DFT results

When unstrained SnS (Pnma) is measured, the Poisson's ratio is 0.37 (ultrasonic pulse echo), the longitudinal speed of sound is 3715 m/s (ultrasonic pulse echo), the transverse speed of sound is 1701 m/s (ultrasonic pulse echo) and the Debye temperature is 190 K (effective lattice temperature seen by Sn, high-temperature region, 119Sn Mössbauer recoil-free fraction). With GGA-PBEsol, we obtain for tin monosulfide [Fm$\bar{3}$m] (keeping the PbS lattice) a Poisson's ratio (Hill average) of 0.225, a longitudinal speed of sound in a polycrystal of 4.134 km/s, a transverse speed of sound in a polycrystal of 2.462 km/s and an elastic Debye temperature of 275.2 K.
Calculations on normal spinel zinc orthostannate [Fd$\bar{3}$m] with r²SCAN yield a Poisson's ratio (Hill average) of 0.360, a longitudinal speed of sound in a polycrystal of 6.170 km/s, a transverse speed of sound in a polycrystal of 2.884 km/s and an elastic Debye temperature of 428.1 K.
Calculations on antiperovskite Sc$_3$SnC with WC yield a Poisson's ratio (Hill average) of 0.184, a longitudinal speed of sound in a polycrystal of 6.781 km/s, a transverse speed of sound in a polycrystal of 4.218 km/s and an elastic Debye temperature of 527.7 K.
In experiments on AlSb (F-43m), the Poisson's ratio is 0.33 (zincblende), the Knoop hardness is 413 kgf/mm² (zincblende, 300 K), the longitudinal speed of sound is 4.85 km/s (298 K), the transverse speed of sound is 2.84 km/s and the Debye temperature is 292 K (referred to 0 K). Calculations on aluminum antimonide with GGA-PBE yield a Poisson's ratio (Hill average) of 0.257, a Vickers hardness (empirical estimate) of 4.343 GPa, a longitudinal speed of sound in a polycrystal of 4.638 km/s, a transverse speed of sound in a polycrystal of 2.655 km/s and an elastic Debye temperature of 281.8 K.
Measurements on Cr (Im-3m) find a Poisson's ratio of 0.21 (isotropic), a longitudinal speed of sound of 6850 m/s (A2 (bcc), 323 K), a transverse speed of sound of 4.01 km/s and a Debye temperature of 630 K (low-temperature value). With GGA-PBE, we obtain for bcc chromium a Poisson's ratio (Hill average) of 0.294, a longitudinal speed of sound in a polycrystal of 7.639 km/s, a transverse speed of sound in a polycrystal of 4.126 km/s and an elastic Debye temperature of 606.1 K.
In experiments on Si (Fd-3m), the Poisson's ratio is 0.28 (cubic), the Vickers hardness is 12 GPa, the longitudinal speed of sound is 9 km/s (anisotropic), the transverse speed of sound is 5.5 km/s and the Debye temperature is 645 K (single crystal, 280 K). With r²SCAN, we obtain for diamond cubic Si [Fd-3m] a Poisson's ratio (Hill average) of 0.214, a Vickers hardness (empirical estimate) of 10.48 GPa, a longitudinal speed of sound in a polycrystal of 9.067 km/s, a transverse speed of sound in a polycrystal of 5.472 km/s and an elastic Debye temperature of 662.2 K.